## Ba8Pd3Cu (space group R-3m)
BLYP results
electronic density of states near the Fermi level (within about 0.4 eV): 0.584 states/eV per atom

## PtPdNi6 (space group P4/mmm), substitutional Mn impurity at the Pd site, 1-in-4 replacement
optPBE-vdW results
electronic density of states near the Fermi level (within about 0.4 eV): 1.498 states/eV per atom
spin polarization ratio near the Fermi energy: -47.27 %
total magnetization of the cell: 20.77 μ_B
maximum site-projected spin moment: 3.317 μ_B

## (010)-oriented IrTe5 surface (space group C2/m), 6.1 Å thick film
r²SCAN results
surface energy σ: 0.49 J m⁻²

## La2NiPtO6 (space group C2/m)
r²SCAN results
remark: not the ground state
maximum site-projected spin moment: 1.619 μ_B

## GeI2 (germanium diiodide) (space group R-3m), free-standing 2D crystal, 1-layer slab
r2SCAN+rVV10 results
EA: 3.60 eV

## CaRuCoSi2 (space group I-4m2), Ni substituting for Co, 1 in 5
r²SCAN results
substitution energy E_sub: -0.47 eV

## CaFeCoC2 (space group I-4m2)
HSE results
elastic stiffness c33: 202.4 GPa
elastic stiffness c44: 33.23 GPa
VRH Poisson's ratio: 0.253

## HfTiSnS6 (space group Cm), free-standing 2D crystal, number of layers: 3
r2SCAN+D3(BJ) results
cleavage energy: 0.38 J m⁻²

## IrSF, sheet
DFT-LDA results
remark: doubtful
ionization potential: 5.85 eV

## RbTiSe2, film with its surfaces parallel to the (001) planes, about 8 Å thick, orientation given in the ordered crystal's axes, with tellurium in place of the outermost selenium
r²SCAN results
EA: 4.34 eV

## Rb4CuSi2O7 (space group P-1), substitutional N impurity at the O site (site 3 of 4), 1-in-14 replacement
TASK results
total magnetization of the cell: 2.981 μ_B
maximum site-projected spin moment: 0.639 μ_B

## CoCuAl (space group P3m1)
BLYP results
electronic density of states near the Fermi level (within about 0.4 eV): 0.812 states/eV per atom
spin polarization ratio near the Fermi energy: -41.04 %
maximum site-projected spin moment: 1.029 μ_B

## MgMnSn4 (space group Fmmm), neutral Mn vacancy, periodic cell with 24 atoms
r²SCAN results
average outward displacement of the defect's nearest neighbors: -0.032 Å
largest host-atom relaxation distance: 0.070 Å

## SmCoSi3 (space group Fmm2), substitutional Sr impurity at the Sm site, 1-in-6 replacement
GGA-PBEsol results
lattice constant a: 5.725 Å
b: 5.733 Å
unit cell dimension c: 9.569 Å
average of the 17 shortest interatomic distances from the doping site: 3.140 Å
relative change in volume per atom: 0.833 %

## Ti4NO (space group I41md)
SevenNet-0 (machine-learned potential) results
remark: without LO-TO splitting
highest Γ-point phonon frequency: 466 cm-1

## rhombohedral KNbO3 (space group R3m), Ni substituting for Nb, 11.1% Ni
GGA-PBEsol results
maximum site-projected spin moment: 0.044 μ_B

## (001)-oriented TiWSi4 surface (space group C2/m), 14.1 Å thick film
optPBE-vdW results
calculated band gap: 0.00 eV

## HfGeO4 (space group P-421m), (100) surface, 4.6 Å film
HISS results
calculated minimum direct band gap: 5.461 eV

## CaMgY2 (space group P4mm), substitutional Cd impurity at the Ca site, 1-in-8 replacement
r²SCAN results
substitution energy E_sub: -0.38 eV

## (100)-oriented Lu2Au2Sn surface (space group P42/mnm), 11.6 Å thick film
GGA-PBEsol results
work function φ: 3.74 eV

## MgO2 (magnesium peroxide) (space group Pa-3)
HSE results
calculated widest gap in the density of states around E_F: 6.561 eV
calculated highest occupied to lowest unoccupied eigenvalue gap: 6.561 eV
experiment: MgO2 (Pa-3): optical gap = 4.41 eV (nanostructure, UV-Vis absorption)

## Tl4ZrS4 (space group C2/m), substitutional Zn impurity at the Tl site (4-fold site), 1-in-12 replacement
rVV10 results
remark: doubtful: the k-mesh, or the interpolation on it, may be too coarse
total magnetization of the cell: 0.414 μ_B
maximum site-projected spin moment: 0.081 μ_B

## (11-20)-oriented Ti4RuAlN2 surface (space group P-6m2), 7.3 Å thick film
r²SCAN results
electronic density of states near the Fermi level (within about 0.2 eV): 0.656 states/eV per atom

## Sr2MgAu, (110) film, about 8 Å thick (on the ordered crystal's own axes)
r²SCAN results
work function φ: 2.53 eV

## Zr4SnC2Sb (space group P-6m2)
MS0 results
calculated band gap: 0.00 eV

## AgCu3In (space group P-1), (001) surface, 6.1 Å film
HSEsol results
remark: doubtful
electronic density of states near the Fermi level (within about 0.2 eV): 0.254 states/eV per atom

## ZnMoF6, substitutional Nb impurity at the Mo site in a sheet, 1-in-4 replacement
r²SCAN results
work function φ: 5.92 eV

## KBi2SbO6 (space group R3), neutral Bi vacancy (site 1 of 2), 40-atom cell, from the pure elements
SevenNet-l3i5 (machine-learned potential) results
defect formation enthalpy ΔH_f: 4.82 eV

## (10-10)-oriented Y3NiGa3Sn2 surface (space group P-62m), 18.7 Å thick film
r²SCAN results
surface energy σ: 0.84 J m⁻²

## (010)-oriented VHf2NbC4 surface (space group C2/m), 4.7 Å thick film
HSE results
work function φ: 3.84 eV

## (100)-oriented ScRuPtSn surface (space group I-4m2), 6.4 Å thick film
r²SCAN results
work function φ: 4.06 eV

## In7N2P2Sb3 (space group R3m)
r2SCAN+SOC results
electronic density of states near the Fermi level (within about 0.4 eV): 0.114 states/eV per atom